Al1 Na1 Se4 Zn2 [P1]; N12; ΔE_f -0.7 eV atom⁻¹
cubic perovskite PbMoO3 [Pm-3m]; DFT (PBEsol); R(589 nm) 59.92 %; refractive index at 589 nm 0.935; extinction coefficient k at 589 nm 2.364; refractive index at 193 nm 2.693; extinction coefficient k at 193 nm 1.733
Ba1 Cu2 Se4 Si1 [I222], -0.8% [100] uniaxial strain; hybrid DFT (HSE06); V/N 25 A^3/atom
C4 Te6 [P21/c], at 2 gigapascals; rVV10; computed band-gap energy 0.2 eV
Cd4HgZnSe6 [P3m1]; DFT (r2SCAN); C33 91.35 GPa; C44 13.33 GPa; Poisson's ratio from the Hill-averaged bulk and shear moduli 0.365; polycrystalline P-wave velocity 3.532 km s⁻¹; transverse elastic wave velocity in the polycrystal 1.627 km s⁻¹; Debye temperature Θ_D from the average sound velocity 179.9 K
SmIr3B [Pm-3m]; PBEsol+U+SOC; net magnetization 1.0 μB per atom
Ir3 Mo1 Ta4 [I4/mmm]; PET-OMat-S (machine-learned potential) (remark: without LO-TO splitting); highest optical phonon frequency at Γ 220 cm-1
Cr2 Ni1 O6 Sc1 [R3]; MACE-MPA-0 (machine-learned potential) (remark: not the ground state); C44 95.24 GPa; Poisson's ratio from the Hill-averaged bulk and shear moduli 0.302; polycrystalline P-wave velocity 8.056 km s⁻¹; transverse elastic wave velocity in the polycrystal 4.290 km s⁻¹; Debye temperature Θ_D from the average sound velocity 653.1 K
Hg2 Mg1 Mn2 Te5 [Cm], magnetic ordering: ferromagnetic; DFT (PBEsol); largest on-site spin moment 4.211 μB
Se1 Sn2 Te1 [P-6m2]; DFT (r2SCAN); ΔE_f -0.3 eV atom⁻¹
Al5 As3 P2 [I-4m2]; AM05; computed band-gap energy 1.4 eV
sulfur trioxide [P21/c], -2% [001] uniaxial strain; rev-vdW-DF2; V/N 13 A^3/atom; vs lab value: unstrained SO3 (P21/c): volume 13.78 Å³/atom (diffraction)
Ag4 Au5 Cu1 [P2/m]; hybrid DFT (HSE06); computed band-gap energy 0.0 eV
Co2 Pt5 Zr1 [I4/mmm], magnetic ordering: ferromagnetic; DFT (PBEsol); V/N 15 A^3/atom
Nb5 Te2 [I4/mmm]; r2SCAN+D3(BJ); mean density of states in a window of roughly ±0.2 eV centred on E_F 0.852 states/eV per atom; C11 189.0 GPa; C12 82.70 GPa; C13 36.90 GPa; C33 88.89 GPa; C44 -29.61 GPa
Cs1 K5 Sb2 [P3m1]; hybrid DFT (HSE06); computed lowest direct band-gap energy E_dir 0.904 eV; reciprocal of the direction-averaged inverse hole effective mass 1.556 m_e
Al1 In6 Sb7 [R3m]; hybrid DFT (HSE06); computed band-gap energy 0.5 eV
In2 O6 Pb1 Sn1 [R-3]; hybrid DFT (HSE06); unit-cell parameter a 5.552 Å; c 17.76 Å; volumetric mass density 6.846 g cm⁻³; avg. NN distance r_NN 2.148 Å; shortest Pb–neighbor distance in the first coordination shell 2.588 Å; distance from Pb to its farthest first-shell neighbor 2.588 Å
Ba1 Eu4 Y4 [I4/mmm]; PBEsol+U+SOC; mean density of states in a window of roughly ±0.2 eV centred on E_F 1.441 states/eV per atom; largest on-site spin moment 6.801 μB; maximum absolute m_orb over all atomic sites 0.049 μB
lanthanum disilicate [P21]; DFT (PBEsol) (remark: doubtful: two programs disagree under PBEsol); electron band mass 1.28 m_e
Al2 As1 P1 [Pmn21], ε = +2.4% along [010], all other strain components zero; DD-r2SCANH; computed band-gap energy 2.4 eV
Sc4Bi2PSe [P4/mmm]; DFT (r2SCAN); mean density of states in a window of roughly ±0.2 eV centred on E_F 0.291 states/eV per atom; G_VRH 47.39 GPa; polycrystalline Young's modulus (Hill) 117.8 GPa; C11 172.5 GPa; C12 28.31 GPa; C13 28.21 GPa
UReB3 [P63/mmc], +2.4% biaxial strain in the (0001) plane; DFT (r2SCAN); unit-cell parameter a 5.183 Å; c 5.043 Å; volumetric mass density 12.93 g cm⁻³; avg. NN distance r_NN 2.048 Å; shortest U–neighbor distance in the first coordination shell 2.636 Å; distance from U to its farthest first-shell neighbor 2.717 Å; vs lab value: unstrained UReB3 (P63/mmc): a = 5.083, c = 5.095 Å (diffraction)
Co1 Ni1 Si2 Zr1 [F222]; DFT (PBEsol); mean density of states in a window of roughly ±0.4 eV centred on E_F 0.661 states/eV per atom